Calculated properties

compound & symmetry & case & method & theoretical direct gap E$_g$,dir [eV] & lab value \\
\hline
anatase (titanium dioxide) & - & +2% biaxial strain parallel to (001) & WC & 2.324 & unstrained TiO2 (anatase, I41/amd): smallest direct gap = 3.98 eV (experiment quoted from earlier work) \\
SrMg$_2$P$_2$O$_8$ & R$\bar{3}$ & - & AM05 & 5.576 & - \\
In5AlN6 & P3m1 & - & r2SCAN meta-GGA & 0.227 & - \\
CsLiO$_8$BrCl & R3m & - & DFT-LDA & 2.600 & - \\